MnZn₄S₅ in P3m1 was studied in PBEsol, where its orientationally averaged effective hole mass (harmonic average) equals 0.673 m0 and its highest spin moment of any atom equals 4.464 Bohr magnetons.
Within PBE, PdAuSn₄Sb₄ in C222 (-1.2% uniaxial strain along [010]) is found to have an atomic volume of 26 A^3/atom.
In experiments on AlNi3 (Pm-3m), the ordered moment is 0.075 μB (cubic Cu3Au type (L1_2), for Ni, magnetisation). Within LDA, γ′-AlNi3 in Pm-3m is found to have a density of electronic states g(E) within roughly 0.2 eV on either side of the Fermi level of 1.145 states/eV per atom and a highest spin moment of any atom of 0.000 Bohr magnetons.
Within r²SCAN, a 2D sheet of tungsten diselenide is found to have a calculated E_gap of 1.6 eV.
Within r²SCAN+D4, ordered Ga₀.₇₅Al₀.₂₅As₀.₇₅Sb₀.₂₅ in Amm2 is found to have a m_e* of 0.11 m0.
Nb2AsP in Imm2 (+1.6% biaxial strain in the (001) plane) was studied in PBEsol, where its distance from arsenic to the furthest atom in its first coordination sphere equals 2.611 Å and its lattice strain Δd/d_0 of the (001) planes equals -1.463 %.
Within PBEsol, NaLiBa6N2 in P-6m2 (+3% biaxial strain in the (0001) plane) is found to have a density of electronic states g(E) within roughly 0.2 eV on either side of the Fermi level of 0.768 states/eV per atom, an E_strained − E_unstrained of 6.130 meV atom⁻¹ and a half-trace of the in-plane stress tensor (compression negative) of 0.799 GPa.
Within PBEsol, a 2D sheet of germanium monosulfide (-1.2% biaxial strain in its plane) is found to have a mean nearest-neighbor separation of 2.380 Å, a thickness between the outermost atoms of 2.406 Å, a smallest first-neighbour distance of sulfur of 2.380 Å and a distance from sulfur to the furthest atom in its first coordination sphere of 2.500 Å.
MgY2Se4 in Fd-3m was studied in PBE0, where its calculated lowest direct bandgap equals 2.925 eV.
SrPb₂TeO₆ in Fm3̄m was studied in LDA, where its calculated lowest direct bandgap equals 2.003 eV.
Within r²SCAN+rVV10, AgCu₂In in F4̄3m is found to have a density of electronic states g(E) within roughly 0.2 eV on either side of the Fermi level of 0.258 states/eV per atom and an average electron speed at the Fermi level of 13.37 10⁵ m/s.
YInF₆ in P4/mmm (-0.75% biaxial strain in the (110) plane) was studied in PBEsol, where its m_e* equals 0.57 m0.
MnCoNi₆ in P4/mmm (+1.6% biaxial strain in the (001) plane, other dimensions held) was studied in MEAM (force field), where its E_strained − E_unstrained equals 6.881 meV atom⁻¹ and its half-trace of the in-plane stress tensor (compression negative) equals 5.941 GPa.
InB₂N₂Sb in Cm was studied in PET-MAD-S 1.6 (machine-learned potential), where its atomic volume equals 17 A^3/atom.
Within r²SCAN, HfSiC₂ in P3m1 (-1% uniaxial strain along [0001]) is found to have a calculated lowest direct bandgap of 1.782 eV.
Within r²SCAN, AlCu in P1̄ (-2% uniaxial strain along [001]) is found to have a density of electronic states g(E) within roughly 0.2 eV on either side of the Fermi level of 0.198 states/eV per atom, an E_strained − E_unstrained of 3.972 meV atom⁻¹ and a uniaxial stress (tension positive) of -4.301 GPa.